Calculated properties

[rev-vdW-DF2] WMoSe3Te (space group P3m1), -4.5% uniaxial strain along [1-100]: a = 3.257 Å, unit-cell edge length c = 26.84 Å, calculated density = 8.445 g/cm^3, ⟨d_NN⟩ = 2.546 Å, shortest W–neighbor distance in the first coordination shell = 2.519 Å, d_max from W to its first coordination shell = 2.724 Å
[GGA-PBEsol] iron sesquioxide (space group #167), -0.8% biaxial strain in the (0001) plane (remark: doubtful: the run may have ended in a false, metastable or unconverged electronic or spin state): a = 4.691 Å [measured: unstrained Fe2O3 (hematite, corundum type, R-3c): a = 5.025, c = 13.735 Å]
[GGA-PBE] Tl2Ni4TbSi4 (space group #121): a = 6.805 Å, unit-cell edge length c = 7.810 Å
[PBE+D3(BJ)] TaNbS3Se (space group P3m1), +1.6% biaxial strain in the (0001) plane: a = 3.385 Å, unit-cell edge length c = 12.02 Å, calculated density = 6.252 g/cm^3, ⟨d_NN⟩ = 2.499 Å, shortest Ta–neighbor distance in the first coordination shell = 2.467 Å, d_max from Ta to its first coordination shell = 2.608 Å
[GGA-PBEsol] ZnHg3MgTe5 (space group #44), +1.5% biaxial strain in the (100) plane: a = 4.485 Å, unit-cell edge length b = 4.612 Å, unit-cell edge length c = 32.40 Å, calculated density = 6.589 g/cm^3, ⟨d_NN⟩ = 2.772 Å, shortest Zn–neighbor distance in the first coordination shell = 2.670 Å
[r²SCAN] NbTi2ZrSi8 (space group #6): a = 7.138 Å, unit-cell edge length b = 3.599 Å, unit-cell edge length c = 7.239 Å, calculated density = 4.649 g/cm^3, ⟨d_NN⟩ = 2.512 Å, β (conventional cell) = 104.3 deg
[GGA-PBEsol] PdPtNi2 (space group #12): a = 8.489 Å, unit-cell edge length b = 2.666 Å, unit-cell edge length c = 4.618 Å, calculated density = 13.54 g/cm^3, ⟨d_NN⟩ = 2.583 Å, β (conventional cell) = 100.4 deg
[PBE+D3(BJ)] indium monotelluride (space group #160): a = 4.326 Å, unit-cell edge length c = 26.05 Å, calculated density = 5.720 g/cm^3, ⟨d_NN⟩ = 2.826 Å, shortest interatomic distance involving In = 2.789 Å [measured: InTe (tetragonal, I4/mcm): density = 6.29 g/cm³]
[GGA-PBEsol] GeSi3O8 (space group #65), -1.5% biaxial strain in the (001) plane: a = 5.894 Å, unit-cell edge length b = 5.943 Å, unit-cell edge length c = 5.522 Å, calculated density = 4.891 g/cm^3, ⟨d_NN⟩ = 1.782 Å, shortest Si–neighbor distance in the first coordination shell = 1.766 Å
[GGA-PBEsol] rhombohedral barium titanium oxide, -4.5% uniaxial strain along [0001]: a = 5.689 Å, unit-cell edge length c = 6.632 Å, calculated density = 6.250 g/cm^3, ⟨d_NN⟩ = 2.069 Å, ⟨ε_⊥⟩ = 0.702 % [measured: unstrained BaTiO3 (R3m): a = 5.654, c = 6.954 Å (diffraction); unstrained BaTiO3 (tetragonal, P4mm): density = 6.02 g/cm³ (calculated from crystal structure)]
[GGA-PBEsol] PbSr (space group #63): a = 5.038 Å, unit-cell edge length b = 12.19 Å, unit-cell edge length c = 4.612 Å, calculated density = 6.913 g/cm^3, ⟨d_NN⟩ = 3.262 Å, shortest Sr–neighbor distance in the first coordination shell = 3.432 Å [measured: a = 5.018, b = 12.23, c = 4.648 Å (on the paper's own axes)]
[GGA-PBEsol] europium(II) hydride (space group #225): a = 5.473 Å, calculated density = 6.240 g/cm^3, ⟨d_NN⟩ = 2.370 Å